| Crystal | Space group | System | observed | Functional | Remark | Calculated smallest direct gap [eV] |
|---|---|---|---|---|---|---|
| Hf<sub>3</sub>PtSe<sub>8</sub> | P-3m1 | - | - | HSE06+D3(BJ) | - | 1.508 |
| ordered AlAs<sub>0.8</sub>Sb<sub>0.2</sub> | R3m | - | - | evGW0@PBEsol | - | 1.814 |
| Ga<sub>3</sub>B<sub>2</sub>P<sub>5</sub> | R3m | on the lattice of Ga3B2As5 | - | HISS+SOC | - | 1.669 |
| K<sub>2</sub>CuIrH<sub>6</sub> | P-3m1 | +0.5% biaxial strain in the (0001) plane | - | evGW0@PBEsol | - | 3.733 |
| BaAl2SnO6 | P-3m1 | - | - | HSEsol | - | 3.102 |
| Rb<sub>5</sub>TlC<sub>2</sub>O<sub>6</sub>F<sub>2</sub> | Pm | - | - | HISS+SOC | - | 5.956 |
| ordered Sn<sub>0.25</sub>Ge<sub>0.5</sub>Si<sub>0.25</sub>O<sub>2</sub> | Cmmm | - | - | HSE06 | - | 3.845 |
| KRhO<sub>2</sub> | P6<sub>3</sub>/mmc | - | - | HSE06 | - | 3.497 |
| Mg<sub>2</sub>NF | I4<sub>1</sub>/amd | - | - | LAK | - | 3.196 |
| Ba<sub>3</sub>P<sub>2</sub>O<sub>2</sub>Se<sub>6</sub> | P-3m1 | on the lattice of Ba3P2O2S6 | - | HSE03 | - | 1.424 |
| KAgSnF<sub>6</sub> | P312 | - | - | SCAN0 | - | 5.470 |
| LiLa<sub>2</sub>CuO<sub>2</sub>Se<sub>2</sub> | P-4m2 | - | - | DD-PBE0 | - | 3.163 |
| BaSrAg2S2Se | Cm | at 1 GPa | - | HSE06 | - | 1.984 |
| Mg4ZnSe5 | R-3m | - | - | r²SCAN | - | 1.958 |
| NaSr<sub>2</sub>LaSe<sub>4</sub> | P2/m | -1.5% biaxial strain in the (001) plane | - | vdW-DF | - | 1.595 |
| SrPbSn<sub>2</sub>O<sub>6</sub> | R3 | -1.6% uniaxial strain along [0001] | - | HSE06 | - | 3.827 |
| InAlPBi | P-4m2 | - | - | M06-SX | doubtful: the k-mesh, or the interpolation on it, may be too coarse | 0.189 |
| MgCd2HgSe4 | I-42m | +2.4% biaxial strain in the (001) plane, other dimensions held | - | DD-r²SCANH | - | 1.708 |
| CdZn5Se6 | R3m | - | CdZn5Se6 (alloy, F-43m): band gap 2.43 eV (295 K, free-exciton photoluminescence) | HSE06 | - | 1.957 |
| KNbS<sub>2</sub> | P-6m2 | - | - | HSE03 | - | 1.467 |
| ordered Cd<sub>0.4</sub>Zn<sub>0.6</sub>S<sub>0.4</sub>Se<sub>0.6</sub> | R3m | - | - | HSE06 | - | 1.771 |
| Na<sub>2</sub>AgF<sub>3</sub> | Immm | - | - | HSE06 | - | 4.203 |
| wurtzite-kesterite Ag<sub>2</sub>ZnSiS<sub>4</sub> | - | -2% uniaxial strain along [001] | unstrained Ag2ZnSiS4 (monoclinic, Pc): band gap 3.28 eV (direct) | r²SCAN | - | 2.381 |
| KNaCdSiS2Se2 | P1 | - | - | HSE06 | - | 3.058 |
| HfRuI<sub>6</sub> | P-31m | - | - | LDA+SOC | - | 1.020 |
| HfTiO4 | P2/c | on the lattice of HfZrO4 | - | HSE06 | - | 4.224 |
| AgTaF<sub>6</sub> | R-3m | - | - | LDA | - | 3.395 |
| Ba<sub>2</sub>AuO<sub>2</sub>F | R-3m | - | - | GW (G₀W₀@r²SCAN) | - | 3.617 |
| Ga<sub>2</sub>S<sub>2</sub>Se | Imm2 | - | - | PBEsol | - | 0.718 |
| ordered In<sub>0.6</sub>Al<sub>0.4</sub>P<sub>0.4</sub>As<sub>0.6</sub> | Imm2 | +1.5% shear strain between [100] and [001] | - | MS0 | - | 1.103 |
| orthorhombic SiS<sub>2</sub> | - | - | - | DD-PBE0 | - | 4.905 |
| CdHg3Te4 | I-42m | +4.5% shear strain between [001] and [110] | - | r²SCAN | doubtful: the gap is so narrow that the bands may be crossed or inverted | 0.079 |